{"formula": "TlAg₃Se₂", "sg": "C2/m", "case": "(001) in-plane biaxial strain of -0.8%", "xc": "DFT-PBE", "calculated minimum direct band gap [eV]": 0.515}
{"formula": "KYS₂", "sg": "R3̄m", "case": "+1% axial strain in the [112̄0] direction", "xc": "DFT-r2SCAN", "remark": "doubtful", "electron band mass [m_0]": 0.58}
{"formula": "GaScAl₂O₆", "sg": "Pmma", "case": "Pmma ordering, 33% unlike pairs", "xc": "MACE-MPA-0 (machine-learned potential)", "energy difference ΔE with respect to the Imm2 ordered configuration [meV atom⁻¹]": -13.06}
{"formula": "TiPtSSe₃", "sg": "P3m1", "xc": "DFT-PBE", "remark": "doubtful: it includes the strain energy of another functional's geometry", "formation enthalpy [eV/atom]": -0.8}
{"formula": "CuBiSbCl", "sg": "P3m1", "xc": "PBE+D3(BJ)", "electron band mass [m_0]": 0.31}
{"formula": "ordered PdSi₀.₂₅Ge₀.₇₅", "sg": "Pm", "case": "at 5 gigapascals", "xc": "DFT-PBEsol", "D(E) averaged from about 0.2 eV below to about 0.2 eV above E_F [states/eV per atom]": 0.238}
{"formula": "ordered Cd₀.₅Hg₀.₅Br₂", "sg": "P4̄m2", "xc": "PBE+D3", "harmonic mean of the directional hole effective masses [m_0]": 0.817}
{"formula": "VZrSSe₃", "sg": "P3m1", "xc": "PBE+D3(BJ)", "D(E) averaged from about 0.2 eV below to about 0.2 eV above E_F [states/eV per atom]": 0.345, "spin polarisation of the electronic states near the Fermi level [%]": 57.22, "maximum local spin moment [Bohr magnetons]": 1.132}
{"formula": "Y₃Sc₄GaN₈", "sg": "Pmmm", "xc": "DFT-PBEsol", "cell volume per atom [Å^3/atom]": 12}
{"formula": "SnNiPF", "sg": "P4/mmm", "case": "at 8 gigapascals", "xc": "DFT (LDA)", "D(E) averaged from about 0.2 eV below to about 0.2 eV above E_F [states/eV per atom]": 0.954, "Fermi velocity averaged over the Fermi surface [10⁵ m/s]": 2.411, "spin polarisation of the electronic states near the Fermi level [%]": -75.47, "maximum local spin moment [Bohr magnetons]": 0.624}
{"formula": "WVS₂Se₂", "sg": "P3m1", "case": "(0001) in-plane biaxial strain of -1%", "xc": "PBE+D3(BJ)", "total magnetic moment per atom [μB/atom]": 0.1}
{"formula": "CdSnO3", "sg": "C2/m", "case": "+2% biaxial strain in the (010) plane, other dimensions held", "xc": "DFT (LDA)", "calculated band gap E_g [eV]": 0.3, "observed": "unstrained CdSnO3 (Pnma): optical gap 3.0 eV (at an unstated temperature)"}